First-principles data

| Crystal | Symmetry | System | Theory | Remark | Result | experiment |
|---|---|---|---|---|---|---|
| Pd3TlH | Pm-3m | - | r²SCAN | - | density of states N(E) averaged over approximately E_F ± 0.4 eV 0.120 states/eV per atom | - |
| Zr2TiRh3 | Immm | neutral native rhodium interstitial, cell size N_atoms = 36 | optB88-vdW | - | density of states N(E) averaged over approximately E_F ± 0.4 eV 0.629 states/eV per atom | - |
| Y3Ga2SnGe | Cm | - | PBEsol | - | formation energy -0.78 eV atom⁻¹ | - |
| Cr3Fe3GeAs2 (10-10) surface | P-62m | 10.2-Å-thick slab | HSE06 | - | magnetic moment per atom 1.97 Bohr magnetons per atom | - |
| Sc3ZrO6 | P21/m | N substituting for O (site 2 of 6), 1 in 24 | r²SCAN | - | substitution energy E_sub 2.93 eV | - |
| SrBe2PAs | I4mm | neutral vacancy on the beryllium sublattice, supercell size: 25 atoms, reference: pure elements | r²SCAN | - | ΔE_f 2.01 eV | - |
| Hg2Zn4S3Se3 | P1 | Cd substituting for Zn (site 2 of 4), 1 in 8 | r²SCAN | - | unit cell dimension a 4.030 angstrom; b-axis lattice constant 6.654 angstrom; lattice parameter c 10.74 angstrom; mean dopant–neighbour distance over the 4 closest atoms 2.582 angstrom; relative change in mean atomic volume 2.188 % | - |
| Cu2GeS3 (110) surface | Cmc21 | 11.1-Å-thick slab | r2SCAN+rVV10 | - | calculated minimum vertical band gap 1.035 eV | bulk Cu2GeS3 (Cc): band gap = 1.59 eV (exciton photoluminescence) |
| Mn2FePdNi8 | Amm2 | neutral vacancy on the nickel sublattice (site 4 of 5), supercell size: 24 atoms, reference: pure elements | r2SCAN+rVV10 | doubtful: it includes the strain energy of another functional's geometry | ΔE_f 2.19 eV | - |
| Ti3Rh2Pt2 | C2/m | zinc incorporated on the platinum sublattice, substitution level 1/8 | MACE-MPA-0 (machine-learned potential) | - | substitution energy E_sub 0.99 eV | - |
| LaRh2B2N | I4/mmm | chlorine incorporated on the nitrogen sublattice, substitution level 1/5 | PBEsol | - | density of states N(E) averaged over approximately E_F ± 0.4 eV 0.230 states/eV per atom | - |
| Mg5Pd2Cu | Pbam | - | r²SCAN | - | unit cell dimension a 5.605 angstrom; b-axis lattice constant 10.90 angstrom; lattice parameter c 4.422 angstrom | - |
| Ga8AsSb7 | Amm2 | neutral Ga vacancy (site 2 of 5), 32-atom cell | r²SCAN | - | mean outward relaxation of the nearest neighbours around the defect -0.279 angstrom; displacement d_max of the most displaced host atom 0.292 angstrom | - |
| TlO3Cl (11-20) surface | R3m | 6.0-Å-thick slab | GW (G0W0 from r2SCAN) | - | calculated energy band gap 7.54 eV | - |
| Mo7RuN8 | P3m1 | carbon incorporated on the nitrogen sublattice (site 4 of 4), substitution level 1/16 | PBEsol | - | density of states N(E) averaged over approximately E_F ± 0.4 eV 0.415 states/eV per atom | - |
| Cr3C2 | R-3c | - | mBEEF | - | density of states N(E) averaged over approximately E_F ± 0.4 eV 1.048 states/eV per atom | - |